Simulation summary

Ag1 S2 Sb1 in No. 62
functional: r²SCAN+D3(BJ)-ATM
volume: 23.3 Å³/atom
measured: Ag1 S2 Sb1 (C2/c): volume 23.17 Å³/atom (diffraction)

nickel chromium tin oxide NiCr$_2$SnO$_6$ in No. 146
functional: r²SCAN+rVV10
net moment: 0.40 μB/atom

rock-salt YP in No. 225
functional: PET-OMAD-S (machine-learned potential)
bulk modulus: 93 GPa

Ba2 F2 O1 Se2 V2 in No. 139, +1.5% uniaxial strain along [100]
functional: r²SCAN+D3(BJ)
remark: not the ground state
volume: 19.2 Å³/atom

C1 Si1 Y3 in No. 221
functional: MACE-MPA-0 (machine-learned potential)
volume: 22.1 Å³/atom

CsCl-type CsI in Pm-3m, at 1 GPa
functional: HSE06
calculated band gap: 5.02 eV
measured: CsI (Pm-3m) at ambient pressure: band gap 6.2 eV

As1 In5 N2 P2 in No. 44
functional: MACE-MPA-0 (machine-learned potential)
remark: without LO-TO splitting
top optical phonon: 416 cm-1

La$_2$AlCd intermetallic in No. 123, on the lattice of La2InCd
functional: PET-OMat-S (machine-learned potential)
lowest optical phonon at the zone centre (negative if imaginary): 69.08 cm⁻¹

CaZnGe in P4/nmm
functional: GGA-PBEsol
energy of formation: -0.53 eV/atom

ordered BaAl$_{0.5}$Ga$_{1.5}$Te$_4$ in No. 111
functional: HISS
remark: doubtful
hole mass (harmonic mean over directions): 0.324 m_e

ordered Mg$_{0.75}$Zn$_{0.25}$Ge$_2$ in No. 166
functional: r²SCAN
volume: 20.5 Å³/atom

HfAg in P4/nmm
functional: GGA-PBEsol
density of states within about 0.4 eV of the Fermi level: 0.504 states/eV per atom
highest zone-centre vibration of the computed cell: 165.8 cm⁻¹

tungsten titanium silicide W$_3$TiSi$_8$ in No. 123
functional: r²SCAN
resistivity from phonons at 300 K (in the basal plane): 14.57 μΩ cm
resistivity from phonons at 300 K (along c): 122.1 μΩ cm
electron-phonon coupling constant λ: 0.250
electrons' mean free path at 300 K: 16.65 nm

silver nickel vanadium sulfide AgNi$_2$VS$_4$ in No. 111, +2.4% uniaxial strain along [110], other dimensions held
functional: GGA-PBEsol
net moment: 0.19 μB/atom

TiVW2 in P4/mmm
functional: HSE06
density of states within about 0.2 eV of the Fermi level: 1.005 states/eV per atom
mean Fermi velocity: 5.084 10⁵ m/s

sodium bismuth fluoride (NaBiF4) in P4/mmm, no. 123
functional: SevenNet-l3i5 (machine-learned potential)
elastic constant C44: 13.97 GPa
Poisson's ratio (Hill average): 0.300
longitudinal speed of sound in a polycrystal: 3.997 km/s
transverse speed of sound in a polycrystal: 2.136 km/s
elastic Debye temperature: 290.4 K